Calculated properties

r2SCAN+rVV10 gives GeBr2F2 (C2/c) an energy of formation of -1.60 eV per atom.

r2SCAN+rVV10 predicts that zinc tungstate (P2/c) has an energy of formation of -2.19 eV per atom. In experiments on it, the formation enthalpy is -294.6 kcal/mol, or -2.129 eV/atom (sanmartinite, 298 K).

r2SCAN predicts that Zr3B4 (Immm) has an energy of formation of -0.87 eV per atom.

r2SCAN+rVV10 predicts that Ti2Zr3Ge3 (P63/mcm) has an energy of formation of -0.90 eV per atom.

r2SCAN gives Ga3AgAs2Se2 (P-4m2) an energy of formation of -0.48 eV per atom.

r2SCAN+rVV10 predicts that CdK2GeS4 (I-42m) has an energy of formation of -1.04 eV per atom.

r2SCAN+rVV10 gives InSb3Se6 (P21/m) an energy of formation of -0.38 eV per atom.

HSE06 gives RbNTeO3F4 (P-1) an energy of formation of -1.59 eV per atom.

r2SCAN+rVV10 predicts that Ba3TaSb3O (Pnma) has an energy of formation of -1.47 eV per atom.

HSE06 predicts that CdMg4S5 (I-4m2) has an energy of formation of -1.41 eV per atom.

r2SCAN predicts that L12 Cu3Au (Pm-3m) has an energy of formation of -0.04 eV per atom. In the lab, it shows a formation enthalpy of -29 kJ/mol (320 K).

r2SCAN+rVV10 gives Ga2SiS (I-42d) an energy of formation of -0.33 eV per atom.